Simulation summary

DFT (PBEsol) run on BrClHNa in Cm, No. 8, (100) biaxial strain, ε = +0.75% finished: calculated direct band gap = 4.670 eV
hybrid DFT (HSE06) run on fergusonite LaNbO4 in C2/c, +1% biaxial strain in the (010) plane finished: calculated direct band gap = 5.395 eV [lab value: unstrained LaNbO4 (monoclinic fergusonite, C2/c): band gap 4.35 eV (powder, UV-vis diffuse reflectance)]
CAM-B3LYP run on B3 BeSe, +2.4% biaxial (111) strain at constant perpendicular cell length finished: calculated direct band gap = 7.968 eV, ΔE vs. the undeformed cell = 10.17 meV per atom, average in-plane stress (tensile positive) = 4.351 GPa [lab value: unstrained BeSe (zincblende, F-43m): smallest direct gap 5.5 eV (direct gap at zone centre)]
evGW0@PBEsol run on AlAsSeZn in R3m, No. 160, (0001) biaxial strain, ε = -1.5% finished: calculated direct band gap = 2.574 eV